First-principles data

half-Heusler TiIrAs [F-43m] was studied in r2SCAN, where its ΔHf equals -0.99 eV per atom. Within HSE06, intermetallic FeCo2Ga [Fm-3m] (uniaxially strained by -0.75% along [111]) is found to have a calculated electronic band gap of 0.00 eV. When unstrained FeCo2Ga (Fm-3m) is measured, the band gap is 0 eV (metallic, no gap).